Calculations on rhombohedral Al3O6Sc (space group No. 146) with HSE03 yield a calculated band gap E_g of 6.92 eV.
Calculations on Hf2SnGeO8 (space group Immm) with revTPSS yield a cell volume per atom of 11.8 A^3/atom.
Calculations on cubic Br6Cs3Y (space group No. 225) with r²SCAN yield an effective mass of electrons of 0.41 m_e.
With GGA-PBEsol, we obtain for HfTiB4 (space group P6/mmm) (remark: without LO-TO splitting) a top zone-centre optical mode of 867 1/cm.
Calculations on tetragonal tungsten triselenide (WSe3) (space group No. 130) (-3% biaxial strain in the (001) plane) with PBE+D3(BJ) yield a strain along the (001) plane normal of 4.233 %.
Calculations on Li6TeO6 (space group R-3) (+2.4% biaxial strain in the (0001) plane) with GGA-PBEsol yield an effective mass of electrons of 0.71 m_e.
With GGA-PBE, we obtain for wurtzite cadmium sulfide a cell volume per atom of 26.0 A^3/atom. Measurements on it find a volume of 25.12 Å³/atom (diffraction).
With GGA-PBEsol, we obtain for InY2AlN4 (space group P-4m2) a G_Hill of 43.77 GPa, a modulus of elasticity (Hill average) of 117.7 GPa, a stiffness matrix element C11 of 219.9 GPa, a stiffness matrix element C12 of 144.3 GPa and a stiffness matrix element C13 of 104.4 GPa.